DFT results

Ga1 In4 P5 (Imm2, No. 44), uniaxial strain ε = -1.5% along [001] by PET-OMat-S (machine-learned potential) => E_strain 1.060 meV atom⁻¹, longitudinal stress in uniaxial tension (+) or compression (−) -0.875 GPa
Mo3 S8 W1 (P-6m2, No. 187), -1.6% isotropic strain within the (0001) plane by HSE06@PBE => computed direct band gap 2.296 eV
wurtzite GaAs, uniaxial strain ε = -2.4% along [1-100] by SevenNet-0 (machine-learned potential) (remark: without LO-TO splitting) => highest-frequency Γ mode without LO–TO splitting 223 1/cm [experiment: GaAs (P63mc): highest zone-centre phonon = 267 cm⁻¹ (nanostructure, Raman scattering at room temperature)]
Al1 In6 P3 Sb4 (R3m, No. 160), under 0.5 GPa by PBEsol => lattice constant a 4.364 angstrom, cell parameter along the c axis 75.03 angstrom, density 5.218 g/cm³, mean nearest-neighbor separation 2.619 angstrom, shortest P nearest-neighbour distance 2.531 angstrom, maximum first-shell P–neighbour separation r_max 2.623 angstrom